{"compound": "MoVS4", "space_group": "#164", "method": "DFT (LDA)", "magnetic moment per atom [μ_B/atom]": 0.07}
{"compound": "1T-rhodium ditelluride", "space_group": "#164", "system": "(0001) biaxial strain, ε = -1.2%", "method": "DFT (PBE)", "atomic volume [Å3/atom]": 25.9, "expt.": "unstrained RhTe2 (Pa-3): volume = 22.27 Å³/atom (diffraction)"}